Simulation summary

* monolayer arsenene on Zn(10-10): r2SCAN+rVV10 with HSE06 band edges (remark: this method failed a lab check: a barrier's change between two contacts, against spectra) n-type Schottky barrier 0.767 eV, p-type Schottky barrier 1.34 eV
* Pd(111)/GaSe monolayer: r2SCAN+rVV10 energy per unit area to separate the interface into unrelaxed slabs 1.12 J m-2, interlayer distance 2.32 Å, work function Φ of the contact 5.33 eV, vacuum level (VL) shift due to the added sheet -0.791 eV
* Fm-3m Cs2PbCl6(111) on R-3m Sb2Te2Se(0001): r2SCAN+rVV10 interfacial work of separation 0.224 J m-2, shortest nearest-neighbor distance across the interface 3.74 Å, interface dipole Δ 0.633 eV
* Ni(001)/N-terminated TaN(10−12) (tungsten carbide structure) stack: r2SCAN+rVV10 interfacial work of separation 2.91 J m-2, metal–substrate work of adhesion W_a (not exceeding 2σ_metal) 2.91 J m-2, Young contact angle θ_Y 90.0 °, interfacial distance 1.46 Å
* I41/amd Sn(101)/I4/mmm Y2BiO2(101): r2SCAN+rVV10 interfacial work of separation 0.850 J m-2, shortest nearest-neighbor distance across the interface 2.20 Å, interfacial contact potential 1.99 eV
* Pmn21 Te2SO7(010) on Fm-3m NaF(100): r2SCAN+rVV10 with HSE06 band edges band offset VBM(Te2SO7) − VBM(NaF) -1.03 eV, band offset CBM(Te2SO7) − CBM(NaF) -5.04 eV
* Si1−xGex (x = 0.21875)–Si1−xGex (x = 0.0625) heterointerface grown on Si(001): HSE06+SOC band offset CBM(Si0.9375Ge0.0625) − CBM(Si0.78125Ge0.21875) -0.0476 eV, band offset VBM(Si0.78125Ge0.21875) − VBM(Si0.9375Ge0.0625) 0.165 eV, theoretical band gap of Si0.78125Ge0.21875 0.956 eV, theoretical band gap of Si0.9375Ge0.0625 1.07 eV
* PaAu3(110) slab (Fm-3m, no. 225): DFT (r2SCAN) surface formation energy 1.07 J m-2
* R-3 La4Ti3O12(10-14) on Fd-3m Ge(100): r2SCAN+rVV10 with HSE06 band edges band offset VBM(La4Ti3O12) − VBM(Ge) -3.28 eV, band offset CBM(La4Ti3O12) − CBM(Ge) 0.541 eV
* Fddd TiSi2(010)/Cmc21 Si2N2O(010): r2SCAN+rVV10 (remark: this method failed a lab check: work of separation) interfacial work of separation 2.23 J m-2
* I41/amd TbPO4(110) on P63mc ZnO(11-20): r2SCAN+rVV10 with HSE06 band edges (remark: 4f levels left out) band offset VBM(TbPO4) − VBM(ZnO) -1.50 eV, band offset CBM(TbPO4) − CBM(ZnO) 3.89 eV
* a-Ga2O3/4H-SiC interface: DFT (r2SCAN) (remark: a learned potential made the glass) gate dielectric density 4.99 g/cm3, electronic dielectric constant of the gate insulator 3.40
* P-3m1 PdTe2(0001)/Pnma YScO3(110): r2SCAN+rVV10 shortest nearest-neighbor distance across the interface 2.06 Å, interface dipole Δ 1.57 eV
* I4/mmm Y2BiO2(103)/P21/m In6S7(001): r2SCAN+rVV10 shortest nearest-neighbor distance across the interface 2.71 Å, interface dipole Δ -1.19 eV
* InxAl1−xAs (x = 0.5625)–InAs1−xPx (x = 0.4375) heterointerface grown on InAs0.5625P0.4375(001): HSE06+SOC band offset CBM(InAs0.5625P0.4375) − CBM(In0.5625Al0.4375As) -0.375 eV, band offset VBM(In0.5625Al0.4375As) − VBM(InAs0.5625P0.4375) 0.00233 eV, theoretical band gap of In0.5625Al0.4375As 1.11 eV, theoretical band gap of InAs0.5625P0.4375 0.741 eV
* P4/mbm RbAlF4(001) on P4/mmm TlAlF4(001): r2SCAN+rVV10 with HSE06 band edges band offset VBM(RbAlF4) − VBM(TlAlF4) -2.23 eV, band offset CBM(RbAlF4) − CBM(TlAlF4) 2.17 eV
* ZnSe–HgxZn1−xS (x = 0.5625) heterointerface grown on ZnSe(001): HSE06+SOC band offset CBM(Hg0.5625Zn0.4375S) − CBM(ZnSe) -1.15 eV, band offset VBM(ZnSe) − VBM(Hg0.5625Zn0.4375S) 0.222 eV, theoretical band gap of ZnSe 2.32 eV, theoretical band gap of Hg0.5625Zn0.4375S 1.40 eV
* Im-3m Nb(110)/Fd-3m Ge(110): r2SCAN+rVV10 (remark: this method failed a lab check: work of separation) interfacial work of separation 3.15 J m-2
* P4/mmm MnPt(101)/P63/mmc MoS2(0001): r2SCAN+rVV10 shortest nearest-neighbor distance across the interface 2.43 Å, interface dipole Δ 0.100 eV
* cubic perovskite BaNbO3 (Pm-3m): DFT (PBEsol) net spin moment 0.00 μB/atom
* Pnnm CuSe2(010)/Pm-3m ScAl3(111): r2SCAN+rVV10 interfacial work of separation 1.86 J m-2, shortest nearest-neighbor distance across the interface 2.37 Å, interfacial contact potential 0.808 eV
* Bi2ScO6 (P321, no. 150): DFT (r2SCAN) formation energy -1.73 eV per atom
* Heusler Co2FeGa: DFT (r2SCAN) formation energy -0.25 eV per atom; vs observed: formation enthalpy -103 kJ/mol (give or take 0.027, at 298 K, by direct synthesis calorimetry)
* I41/a NbO2(100)/P63/mmc WSe2(0001): r2SCAN+rVV10 interfacial work of separation 0.310 J m-2, shortest nearest-neighbor distance across the interface 3.00 Å, interface dipole Δ -0.0557 eV
* Pnma Sr2Ge(001) on Fm-3m LiI(100): r2SCAN+rVV10 with HSE06 band edges band offset VBM(Sr2Ge) − VBM(LiI) 3.21 eV, band offset CBM(Sr2Ge) − CBM(LiI) -0.973 eV
* Fm-3m Al(100)/Pa-3 PtP2(100): r2SCAN+rVV10 (remark: this method failed a lab check: work of separation) interfacial work of separation 2.58 J m-2
* Cmce Ba5Sb4(100) on Fm-3m BaSe(100): r2SCAN+rVV10 with HSE06 band edges band offset VBM(Ba5Sb4) − VBM(BaSe) 1.49 eV, band offset CBM(Ba5Sb4) − CBM(BaSe) -0.463 eV
* R-3m NaLuS2(0001) on I-42m Ag2BaGeS4(100): r2SCAN+rVV10 interfacial work of separation 0.299 J m-2, shortest nearest-neighbor distance across the interface 2.92 Å, interface dipole Δ -1.28 eV
* Pm-3m ScAl3(110) on P61 In2Se3(10-10): r2SCAN+rVV10 shortest nearest-neighbor distance across the interface 2.48 Å, interface dipole Δ -1.10 eV
* F-43m AlAs(110) on Pnma Ca3SiO(100): r2SCAN+rVV10 interfacial work of separation 1.11 J m-2, shortest nearest-neighbor distance across the interface 2.28 Å, interface dipole Δ 2.60 eV
* P2/c Lu2WO6(101) on P4/mbm KAlF4(001): r2SCAN+rVV10 with HSE06 band edges band offset VBM(Lu2WO6) − VBM(KAlF4) 0.0226 eV, band offset CBM(Lu2WO6) − CBM(KAlF4) -4.93 eV
* Pm-3m ScPd3(111) contact to P-3m1 Ge2Sb2Te5(0001): r2SCAN+rVV10 with HSE06 band edges (remark: this method failed a lab check: a barrier's change between two metals on one substrate) n-type Schottky barrier -0.0600 eV, p-type Schottky barrier 0.393 eV